Relaxed structures from a DFT study of interstitial W in As2Te3 (C2/m)

They can include metastable forms and reference structures, such as a clean host or a free molecule. Learned potentials proposed many of the starting structures, and made any amorphous part.

A periodic cell (As20Te30W, charge -2), relaxed in r2SCAN+rVV10:
51
Lattice="-0.8559 0 9.9521 7.3066 -10.0542 0.0239 7.3066 10.0542 0.0239" pbc="T T T"
Te 5.524 -1.983 0.334
Te 12.723 -0.009 0.306
Te 5.618 -5.903 0.363
Te 4.967 6.082 0.515
Te 5.096 1.915 0.658
As 9.749 -4.032 1.274
As 10.286 4.117 1.321
As 2.889 -2.047 1.442
As 10.296 0.199 1.524
As 2.375 1.801 1.543
Te 7.604 3.994 2.309
Te 7.533 7.912 2.314
Te 6.984 -8.26 2.596
Te 7.418 0.029 2.928
Te 6.924 -3.951 3.295
Te 11.562 -2.093 3.422
Te 3.494 -3.981 3.464
Te 3.229 0.046 3.542
Te 10.924 2.028 3.482
Te 4.493 4.257 3.627
W 9.57 -3.927 3.816
As 9.296 -6.398 3.864
As 8.271 5.972 4.014
As 0.601 -0.156 4.063
As 8.378 2.159 4.144
As 8.471 -1.771 4.729
As 12.264 -0.423 5.491
As 6.083 -1.991 5.588
As 5.788 -6.009 5.829
As 5.265 2.182 5.847
As 5.311 5.878 5.971
Te 10.024 -4.098 6.509
Te 3.023 -1.931 6.527
Te 10.529 4.057 6.452
Te 9.808 -0.071 6.559
Te 2.706 2.097 6.627
Te 6.52 -8.093 7.327
Te 6.575 -3.925 7.344
Te 6.157 8.11 7.314
Te 6.455 0.138 7.383
Te 6.245 3.956 7.557
As 3.765 -3.803 8.338
As 10.668 -1.943 8.561
As 3.593 -0.128 8.56
As 11.275 2.235 8.616
As 3.419 3.754 8.828
Te 8.498 6.055 9.547
Te 8.09 -6.148 9.625
Te 0.94 -0.122 9.559
Te 8.142 -1.894 9.651
Te 8.528 2.068 9.651

A periodic cell (As20Te30W, charge +6), relaxed in HSE06 with forces of up to 0.15 eV/Å left:
51
Lattice="-0.8559 0 9.9521 7.3066 -10.0542 0.0239 7.3066 10.0542 0.0239" pbc="T T T"
Te 5.425 -6.078 0.281
Te 12.622 -0.035 0.301
Te 5.424 2.098 0.277
Te 5.314 6.115 0.276
Te 5.347 -1.99 0.384
As 10.029 -4.033 1.19
As 10.03 0.052 1.192
As 2.887 1.975 1.3
As 10.199 4.102 1.332
As 3.031 -1.994 1.639
Te 7.541 -3.97 2.778
Te 7.54 -0.01 2.779
Te 7.748 -7.899 2.997
Te 7.748 3.922 3
Te 10.882 -1.991 3.204
Te 3.961 -4.069 3.358
Te 3.957 0.089 3.361
Te 11.208 1.929 3.412
Te 3.908 4.14 3.383
Te 7.291 8.08 3.357
As 8.687 -5.82 4.286
As 8.483 -1.99 4.316
As 8.679 1.84 4.29
As 1.693 0.447 4.61
As 9.002 5.631 4.637
W 5.483 8.066 5.007
As 4.635 5.657 5.443
As 11.933 0.417 5.473
As 5.212 -5.895 5.639
As 5.205 1.915 5.643
As 5.126 -1.987 5.682
Te 2.7 2.033 6.533
Te 10.013 4.043 6.55
Te 9.678 -4 6.665
Te 2.692 -1.991 6.71
Te 9.668 0.023 6.668
Te 6.126 -8.056 6.924
Te 6.124 4.073 6.929
Te 6.158 -3.965 7.197
Te 6.158 -0.014 7.199
Te 6.44 8.062 7.332
As 10.874 -1.992 8.397
As 3.55 -3.946 8.568
As 3.547 -0.032 8.572
As 10.962 1.991 8.697
As 3.658 4.085 8.668
Te 8.361 -1.991 9.487
Te 8.38 -6.105 9.579
Te 8.38 2.123 9.585
Te 1.077 0.023 9.72
Te 8.386 6.047 9.746

A periodic cell (As20Te30W, charge +5, net moment 1 μB), relaxed in HSE06:
51
Lattice="-0.8559 0 9.9521 7.3066 -10.0542 0.0239 7.3066 10.0542 0.0239" pbc="T T T"
Te 5.518 -5.856 0.262
W 7.592 -3.937 0.301
Te 5.335 -2.267 0.297
Te 12.706 0.106 0.302
Te 5.521 1.961 0.338
Te 5.001 6.085 0.397
As 2.63 -2.104 1.376
As 10.223 0.307 1.432
As 3.095 1.696 1.471
As 10.284 4.254 1.486
As 9.832 -4.26 1.713
Te 7.499 0.183 2.609
Te 7.561 4.058 2.64
Te 7.504 8.029 2.649
Te 7.664 -8.118 2.958
Te 7.205 -3.912 2.963
Te 10.751 -2.136 3.261
Te 3.762 -0.125 3.304
Te 11.01 2.062 3.316
Te 3.552 -3.972 3.406
Te 4.065 3.76 3.683
As 8.364 -1.804 4.14
As 1.286 -0.115 4.247
As 8.512 2.086 4.175
As 8.358 6.034 4.216
As 8.858 -6.417 4.606
As 4.935 2.236 5.646
As 12.693 -0.034 5.731
As 5.155 6.145 5.701
As 5.219 -6.083 5.773
As 5.573 -2.024 5.974
Te 3.037 -1.964 6.461
Te 10.193 0.019 6.5
Te 2.426 1.996 6.475
Te 10.043 3.964 6.515
Te 9.996 -3.917 6.622
Te 6.272 -8.067 7.19
Te 6.019 4.119 7.176
Te 6.176 8.059 7.345
Te 6.35 -4.153 7.352
Te 6.691 -0.285 7.65
As 3.41 -4.016 8.361
As 10.78 1.889 8.374
As 3.383 4.344 8.493
As 10.983 -1.921 8.608
As 3.996 -0.087 8.724
Te 8.128 -1.786 9.503
Te 8.117 -6.122 9.616
Te 1.306 -0.021 9.575
Te 8.398 2.08 9.587
Te 8.307 6.001 9.569

A periodic cell (As20Te30W, charge +6), relaxed in DD-RSH-CAM:
51
Lattice="-0.8559 0 9.9521 7.3066 -10.0542 0.0239 7.3066 10.0542 0.0239" pbc="T T T"
Te 5.429 -6.076 0.291
Te 12.629 -0.045 0.315
Te 5.427 2.097 0.284
Te 5.319 6.125 0.289
Te 5.382 -1.991 0.375
As 10.019 -4.045 1.202
As 10.021 0.062 1.208
As 2.865 1.97 1.306
As 10.18 4.109 1.341
As 3.04 -1.995 1.596
Te 7.529 -3.974 2.777
Te 7.528 -0.003 2.779
Te 7.743 -7.921 2.991
Te 7.745 3.946 2.993
Te 10.883 -1.994 3.19
Te 7.328 8.085 3.328
Te 3.977 -4.07 3.371
Te 3.972 0.09 3.373
Te 11.209 1.942 3.398
Te 3.909 4.127 3.365
As 8.679 -5.835 4.299
As 8.481 -1.989 4.338
As 8.671 1.855 4.306
As 1.691 0.416 4.626
As 9.001 5.661 4.655
W 5.502 8.067 4.986
As 4.63 5.678 5.439
As 11.925 0.395 5.471
As 5.22 -5.907 5.628
As 5.21 1.927 5.632
As 5.133 -1.986 5.654
Te 2.697 2.042 6.551
Te 10.012 4.035 6.566
Te 9.652 -4.003 6.664
Te 2.693 -1.991 6.697
Te 9.635 0.024 6.667
Te 6.131 -8.083 6.937
Te 6.129 4.098 6.943
Te 6.161 -3.968 7.204
Te 6.161 -0.009 7.203
Te 6.461 8.059 7.339
As 10.877 -1.994 8.426
As 3.563 -3.958 8.562
As 3.559 -0.022 8.567
As 10.971 1.993 8.69
As 3.665 4.085 8.659
Te 8.345 -1.992 9.487
Te 8.367 -6.12 9.568
Te 8.371 2.14 9.577
Te 1.063 -0.01 9.706
Te 8.371 6.076 9.734

A periodic cell (As20Te30W, charge +5, net moment 1 μB), relaxed in DD-RSH-CAM:
51
Lattice="-0.8559 0 9.9521 7.3066 -10.0542 0.0239 7.3066 10.0542 0.0239" pbc="T T T"
Te 5.534 -5.855 0.235
W 7.597 -3.908 0.236
Te 5.322 -2.254 0.302
Te 12.752 0.106 0.333
Te 5.525 1.966 0.345
Te 5.073 6.082 0.41
As 2.616 -2.123 1.411
As 10.236 0.253 1.465
As 3.057 1.723 1.463
As 10.255 4.211 1.498
As 9.818 -4.271 1.628
Te 7.514 0.161 2.605
Te 7.595 4.046 2.675
Te 7.497 8.024 2.726
Te 7.663 -8.084 2.94
Te 7.219 -3.949 2.911
Te 10.786 -2.136 3.327
Te 3.78 -0.09 3.298
Te 11.032 2.03 3.345
Te 3.583 -3.966 3.416
Te 4.031 3.829 3.666
As 8.363 -1.845 4.146
As 8.519 2.057 4.22
As 1.304 -0.071 4.289
As 8.399 6.023 4.285
As 8.821 -6.37 4.621
As 4.925 2.217 5.585
As 5.137 6.112 5.637
As 5.2 -6.092 5.747
As 12.706 -0.046 5.721
As 5.51 -1.981 5.908
Te 2.971 -1.932 6.466
Te 10.209 0.008 6.532
Te 2.419 2.006 6.482
Te 10.019 3.952 6.509
Te 10.005 -3.919 6.642
Te 6.273 -8.059 7.202
Te 6.02 4.08 7.157
Te 6.316 -4.111 7.302
Te 6.212 8.034 7.316
Te 6.616 -0.228 7.596
As 3.395 -4.035 8.383
As 10.83 1.876 8.425
As 3.476 4.323 8.493
As 11.037 -1.922 8.6
As 3.923 -0.076 8.72
Te 8.116 -1.745 9.432
Te 8.15 -6.106 9.597
Te 1.24 -0.009 9.589
Te 8.404 2.06 9.633
Te 8.277 5.973 9.598
